DFT results

When Ga2Y (P6/mmm, #191) ([0001] axis strained by +3%, remaining dimensions unchanged) is calculated with GGA-PBEsol, the lowest optical phonon at the zone centre (negative if imaginary) is 20.06 cm⁻¹.
When Mg2CaN2 (P-3m1, #164) is calculated with PBE+D3(BJ) (remark: without LO-TO splitting), the highest zone-center phonon frequency is 503 cm⁻¹.
When Ni4CoSi10 (R-3m, #166) (biaxially strained by +1.2% in the (0001) plane) is calculated with BLYP, the density of states within about 0.4 eV of the Fermi level is 0.227 states/eV per atom.
When GaCu2ScO4 (P-3m1, #164) (uniaxially strained by +1.6% along [0001]) is calculated with GGA-PBEsol, the mean transverse strain is -0.553 %.
We ran GGA-PBEsol on a two-dimensional crystal of ordered Mg0.5Cd0.5Cl2 (in-plane uniaxial ε = +4%, ⊥ shortest lattice translation, other dimensions kept constant) and found that its energy relative to the unstrained cell is 5.353 meV/atom and its uniaxial stress, positive in tension is 1.267 N/m.
When Sn4CoTh (Cmcm, #63) is calculated with r²SCAN, the density is 9.058 g/cm³, the mean distance to the nearest neighbour is 2.768 Å, the lattice constant a is 4.310 Å, the lattice constant b is 19.92 Å, the lattice constant c is 6.542 Å and the mean distance from the Sn site to its first shell of neighbours is 3.096 Å.
When K3Cl2Br (I4/mmm, #139) (uniaxially strained by +1% along [110]) is calculated with GGA-PBEsol, the energy relative to the unstrained cell is 0.305 meV/atom and the uniaxial stress, positive in tension is 0.364 GPa.
We ran WC on NaCl-type HfC and found that its volume is 12.3 Å³ per atom.
When CoN (F-43m, #216) is calculated with PET-OMat-S (machine-learned potential), the shear modulus (Hill average) is 32.68 GPa, the Young's modulus (Hill average) is 93.78 GPa, the elastic constant C11 is 277.3 GPa, the elastic constant C12 is 222.1 GPa, the elastic constant C44 is 36.56 GPa and the Poisson's ratio (Hill average) is 0.435.
We ran GGA-PBE on CaZrP2 (R-3m) and found that its formation energy is -1.31 eV per atom.
When Ge3Si3N8 (C2) (+2.4% uniaxial strain along [001]) is calculated with LDA, the volume is 10.3 Å³ per atom.
When AgLiB2Si2 (P-3m1, #164) is calculated with HSE, the theoretical band gap is 0.00 eV.
When TaTiO4 (Cmmm, #65) (biaxially strained by +0.5% in the (100) plane) is calculated with GGA-PBEsol, the density of states within about 0.2 eV of the Fermi level is 0.534 states/eV per atom, the spin polarisation near the Fermi level is 42.72 %, the largest spin moment on one atom is 0.428 μB, the energy relative to the unstrained cell is 0.713 meV/atom and the mean in-plane stress, positive in tension is 2.572 GPa.
We ran r²SCAN on ordered VW0.5Mo0.5S4 (P-6m2, #187) (biaxially strained by +1.5% in the (0001) plane) and found that its density of states within about 0.4 eV of the Fermi level is 0.125 states/eV per atom, its spin polarisation near the Fermi level is -2.51 % and its largest spin moment on one atom is 1.046 μB.
We ran WC on B2 AlNi (uniaxially strained by -2.4% along [001]) and found that its density of states within about 0.2 eV of the Fermi level is 0.423 states/eV per atom and its mean Fermi velocity is 7.270 10⁵ m/s.
We ran GGA-PBE on Mo6WNb (Pmmm, #47) (uniaxially strained by +3.6% along [100]) and found that its volume is 16.4 Å³ per atom.
We ran GGA-PBE on Fe2Mo3B (P4_132, #213) and found that its net magnetic moment is 0.67 μB per atom.
We ran ADP (force field) on Ni (Im-3m, #229) and found that its volume is 10.6 Å³ per atom. When Ni (Fm-3m) is measured, the volume is 10.94 Å³/atom (diffraction).
We ran LAK on Sn4PbSe5 (I4/mmm, #139) (biaxially strained by -0.8% in the (001) plane) and found that its volume is 30.0 Å³ per atom.
When TaTiHfN3 (P-3m1, #164) (ordered P-3m1 structure with 0% unlike-atom pairs) is calculated with optB88-vdW (remark: doubtful: it includes the strain energy of another functional's geometry), the energy relative to the P3m1 order is 17.76 meV/atom.
When VCrRu2N4 (P3m1) is calculated with SevenNet-l3i5 (machine-learned potential) (remark: doubtful: it relaxed to a cell whose proportions differ from the given one's by over 8%), the lowest optical phonon at the zone centre (negative if imaginary) is -70.29 cm⁻¹.
When ordered Sn0.5Si0.5C (P3m1, #156) is calculated with PET-MAD-S 1.6 (machine-learned potential), the bulk modulus is 173 GPa.
When SnBi2NiO6 (R3, #146) is calculated with PBEsol+U, the net magnetic moment is 0.20 μB per atom.
We ran GGA-PBE on ordered Co2Hf0.5Zr0.5Si2 (Cmmm, #65) and found that its longest distance from Zr to its first shell of neighbours is 3.049 Å.